Calculated properties

Calculations on a 2D slab of SnSb2S2Te2 (+1% equibiaxial in-plane strain) with HSE06@PBE yield a computed smallest direct gap of 0.603 eV.

Calculations on ordered Al0.75In0.25P (P-43m, No. 215) (+0.5% biaxial strain parallel to (001)) with WC yield a computed smallest direct gap of 1.565 eV.

Calculations on CaTeO3 (P21/m) with r2SCANh yield a computed smallest direct gap of 3.891 eV.

With GW (G₀W₀@PBE), we obtain for zinc-blende beryllium selenide (F-43m, No. 216) (shear strain of +4.5% between the [110] and [001] directions) a computed smallest direct gap of 5.400 eV. Measurements on unstrained BeSe (zincblende, F-43m) find a smallest direct gap of 5.5 eV (direct gap at zone centre).

With WC+SOC, we obtain for CuPt-ordered In0.5Ga0.5As (R3m, No. 160) (-1% biaxial strain parallel to (0001)) (remark: doubtful: the gap is so narrow that the bands may be crossed or inverted) a computed smallest direct gap of 0.098 eV. Experimentally, In0.5Ga0.5As (alloy, F-43m) has a band gap of 0.72 eV (polycrystal, 300 K, direct, n = 5e16 to 2.5e18 cm-3, photoconductivity).

With DFT (PBEsol), we obtain for GeTi3O8 (Cmmm, No. 65) a computed smallest direct gap of 1.465 eV.

With HSE06@PBE, we obtain for Sr2HgB2O6 (R-3m) (-1% biaxial strain in the (0001) plane) a computed smallest direct gap of 3.167 eV.

Calculations on ordered MgSn0.5Ge0.5O3 (R3, No. 146) with HSEsol yield a computed smallest direct gap of 4.338 eV.

With GW (G₀W₀@PBEsol), we obtain for TiPtSi (F-43m) (-2.4% biaxial strain in the (001) plane, other dimensions held) a computed smallest direct gap of 2.375 eV.

Calculations on TiGeO4 (Cmmm, No. 65) (same cell size and shape as HfGeO4) with DFT (PBEsol) yield a computed smallest direct gap of 0.879 eV.

Calculations on AlTaO4 (P2/c) with HSEsol yield a computed smallest direct gap of 5.425 eV.

With PBE0, we obtain for Ga3AsSb2 (Imm2, No. 44) (shear strain of +5.4% between the [010] and [001] directions) a computed smallest direct gap of 1.169 eV.

With PBE+D3(BJ), we obtain for Na2CaH2Cl2 (P4/mmm, No. 123) a computed smallest direct gap of 2.665 eV.

With HSE06@PBE, we obtain for SnCSi2O8 (Imm2, No. 44) a computed smallest direct gap of 4.389 eV.

With GLLB-SC, we obtain for ordered MoS1.5Se0.5 (P2_1/m, No. 11) (-2.4% biaxial strain parallel to (001)) a computed smallest direct gap of 1.734 eV.

With HSE06 hybrid DFT, we obtain for ordered Sn0.125Si0.375Ge0.5 (Amm2, No. 38) (-1.2% biaxial strain parallel to (010)) a computed smallest direct gap of 0.481 eV.

With HSE06@PBE, we obtain for a sheet of ZrSSe a computed smallest direct gap of 2.353 eV.

With HSE06 hybrid DFT, we obtain for zinc-blende aluminium phosphide (F-43m, No. 216) (+0.75% biaxial strain parallel to (001)) a computed smallest direct gap of 3.922 eV. In the lab, unstrained AlP (zincblende, F-43m) shows a smallest direct gap of 3.62 eV (298 K).

With HSE06@PBE, we obtain for ordered Cd0.5Zn0.5F2 (Cmmm, No. 65) (at 12 GPa) a computed smallest direct gap of 5.398 eV.

With GLLB-SC, we obtain for ordered Mg0.5Zn0.5O (P3m1, No. 156) (-1.6% [11-20] uniaxial strain) a computed smallest direct gap of 3.829 eV. When Mg0.5Zn0.5O (alloy, P63mc) is measured, the band gap is 4.5 eV (film).

With DFT (PBEsol), we obtain for In2GaAl2N5 (R3m) (+2.4% biaxial strain in the (0001) plane, other dimensions held) a computed smallest direct gap of 0.665 eV.

With GLLB-SC, we obtain for cubic double perovskite Ba2BiTaO6 (+1% biaxial strain parallel to (110)) a computed smallest direct gap of 4.386 eV. In experiments on Ba2BiTaO6 (R-3), the band gap is 3.2 eV (film, 40 nm, optical absorption).

With DFT (PBE), we obtain for ordered ScGa0.5Al0.5O3 (R3, No. 146) a computed smallest direct gap of 4.463 eV.

Calculations on InGaAlN3 (P3m1, No. 156) (-1.5% biaxial strain parallel to (0001)) with DFT (PBE) yield a computed smallest direct gap of 0.625 eV.